Q: What does DFT-PBE give for cubic GaNbRh2 (Fm-3m)?
A: The V/N is 15 Å^3/atom.

Task: estimate the r²SCAN+U result for tetragonal ClF2V (P42/mnm).
Answer: maximum local moment m_max 1.53 μ_B, magnetic polarization J 0.39 T and lowest energy among non-FM spin configurations, referenced to FM 3.7 meV per magnetic atom

Task: estimate the DFT-r2SCAN result for Rb2K2RuO4 (C2/m).
Answer: theoretical direct gap Eg^dir 0.79 eV

Q: What does DFT-r2SCAN give for hexagonal GdNiP (P63/mmc)?
A: The net magnetic moment μ is 2.4 μB/atom.

Q: What does DFT-r2SCAN give for hexagonal K2O4Sr (P63/mmc)?
A: The mass density is 3.43 g/cm³, the formation energy ΔEcp relative to the most competing phases is 183 meV atom⁻¹ and the crystal binding energy relative to isolated atoms is 3.53 eV per atom.

Q: What does DFT-r2SCAN give for V4C2N (P21/m)?
A: The net magnetic moment μ is 0.0 μB/atom.

Task: estimate the DFT-PBE result for tetragonal CaHo2S4 (I-42d) (no spin) (remark: 4f levels left out).
Answer: theoretical direct gap Eg^dir 2.20 eV

Q: What does r²SCAN+rVV10 give for orthorhombic NaO3Ta (Cmcm)?
A: The ΔHf is -2.9 eV per atom.
Experimentally, NaO3Ta (orthorhombic perovskite, Pnma) has a formation enthalpy of -1378 kJ/mol (powder, 298 K, oxide melt solution calorimetry with thermochemical cycle).

Task: estimate the DFT-r2SCAN result for orthorhombic Cl2Yb (Pbca).
Answer: V/N 25 Å^3/atom
Measurements on it find a volume of 25.61 Å³/atom (diffraction).

Q: What does r²SCAN+rVV10 give for tetragonal Ga2Ge2Mn4Y (I4/mmm)?
A: The mass density is 6.85 g/cm³, the formation energy ΔEcp relative to the most competing phases is 31 meV atom⁻¹, the crystal binding energy relative to isolated atoms is 4.02 eV per atom and the density of states at the Fermi energy is 0.25 per eV per atom.

Task: estimate the DFT-r2SCAN result for monoclinic CdNa2S2 (C2/c).
Answer: V/N 24 Å^3/atom

Q: What does r²SCAN+rVV10 give for cubic Mn7O8 (Fm-3m)?
A: The ΔHf is -2.0 eV per atom.